First-principles data

Calculations on GaSrH5 in F-43m, no. 216 with DFT-HSE06 yield a mean atomic volume of 10.8 Å3/atom.
With DFT-HSE06, we obtain for Cs5HBr3F in Cm, no. 8 a ΔHf of -1.72 eV/atom.
Calculations on AuRb2Br3Cl in Amm2, no. 38 with DFT-HSE06 yield a near-Fermi-level density of states (DOS, window half-width ≈ 0.4 eV) of 0.325 states/eV per atom.
Calculations on Sn2S2SeTe in P3m1, no. 156 (on the lattice of Ti2S2SeTe) with rVV10 yield a near-Fermi-level density of states (DOS, window half-width ≈ 0.2 eV) of 0.372 states/eV per atom.
Calculations on trigonal Se in P3121 (+0.75% uniaxial strain along [1-100]) with r2SCAN+rVV10 (remark: doubtful: it relaxed to a cell whose proportions differ from the given one's by over 8%) yield a strain energy per atom of 0.052 meV per atom and an axial stress under uniaxial loading (tensile positive) of 0.082 GPa.
Calculations on SnHgCs2S4 in C2, no. 5 with TPSSh yield a calculated minimum direct band gap of 2.729 eV.
With SevenNet-l3i5 (machine-learned potential), we obtain for V4SiTe8 in F-43m, no. 216 a lowest zone-centre optic mode frequency (negative when imaginary) of 51.94 cm^-1.
Calculations on SnZnCa in P63/mmc, no. 194 with r2SCAN-L yield a calculated VBM–CBM gap of 0.00 eV.
Calculations on TeSe2 in C2, no. 5 (-0.75% biaxial strain in the (010) plane) with HSE06+D3(BJ) yield a calculated minimum direct band gap of 1.326 eV.
With DFT-HSE06, we obtain for Sr5MgS6 in C2/m a d_min(Mg–first shell) of 2.783 Å and a longest Mg bond length in the first coordination shell of 2.817 Å.
Calculations on Cd2Mg2KP3 in R-3m, no. 166 (on the lattice of KMg2Cd2As3) with DFT (LDA) yield a calculated minimum direct band gap of 0.439 eV.
With DFT-r2SCAN, we obtain for cubic barium disilicide (+1% uniaxial strain along [001]) (remark: without LO-TO splitting) a top zone-centre optical mode of 349 cm^-1. In experiments on BaSi2 (orthorhombic, Pnma), the highest zone-centre phonon is 486 cm⁻¹ (film, Raman microscopy).
With PET-MAD-S 1.6 (machine-learned potential), we obtain for K2GeBr4 in C2/m, no. 12 a mean atomic volume of 31.9 Å3/atom.
With PBEsol+SOC, we obtain for IrRu2 in P-6m2, no. 187 a near-Fermi-level density of states (DOS, window half-width ≈ 0.2 eV) of 0.828 states/eV per atom.
With HISS, we obtain for Nb3HfC4 in Cmmm, no. 65 a θD^el of 749.0 K.
Calculations on Ba4SbSe2Br in I4/mmm with PET-OMAD-S (machine-learned potential) yield an isotropic shear modulus μ (Hill approximation) of 17.05 GPa, a VRH Young's modulus of 43.20 GPa, a C11 of 77.87 GPa, a C12 of 9.69 GPa, a C13 of 8.87 GPa and a C33 of 67.88 GPa.